First-principles data

formula & symmetry & case & method & remark & theoretical band gap [eV] & lab value \\
\hline
AuRbO$_{2}$ & Cmcm & - & PBEsol+D3(BJ) & doubtful: it relaxed to a cell whose proportions differ from the given one's by over 8% & 1.3 & - \\
CuIrGeS4 & Imma & - & r2SCAN+D3(BJ) & - & 0.8 & - \\
Ca2SSe & R3m & on the lattice of Sr2SSe & GGA-PBEsol & - & 2.2 & - \\
W5Ag & Cmmm & +2% biaxial strain in the (001) plane & HISS & - & 0.0 & - \\
F & Fmmm & at 2 GPa & HISS & - & 6.8 & - \\
ZnCu$_{2}$Sr & R$\bar{3}$m & - & r2SCAN meta-GGA & - & 0.0 & - \\
CrTa$_{4}$ & R$\bar{3}$m & - & HSE06 hybrid DFT & - & 0.0 & - \\
Co$_{2}$Y$_{2}$Mg & Immm & at 1.5 GPa & rVV10+U & - & 0.0 & - \\
Zn$_{2}$Ba$_{4}$As$_{3}$P & Cm & - & GGA-PBEsol & - & 0.6 & - \\
SnGe$_{5}$C$_{2}$ & Cmm2 & - & HSE12s & - & 0.0 & - \\
Cd$_{3}$SeTe$_{2}$ & P$\bar{4}$m2 & - & HSE06 hybrid DFT & - & 1.4 & - \\
Co$_{3}$ZrB & Pm$\bar{3}$m & - & BEEF-vdW & - & 0.0 & - \\
MoAg2 & R-3m & - & HSE06 hybrid DFT & - & 0.0 & - \\
NiWO4 & P2/c & +1.5% biaxial strain in the (010) plane & B1WC & not the ground state & 3.0 & NiWO4 (P2/c): optical gap = 3.0 eV (from a Tauc plot that assumes an indirect gap, at room temperature, by optical absorption, on a platelet of compacted powder) \\
Ge$_{2}$SeTe & R3m & +2% biaxial strain in the (0001) plane & PBEsol0 & - & 1.2 & - \\
MgTe & Fm-3m & at 0.5 GPa & MN12-SX & - & 1.7 & MgTe (F-43m) at ambient pressure: band gap = 3.6 eV \\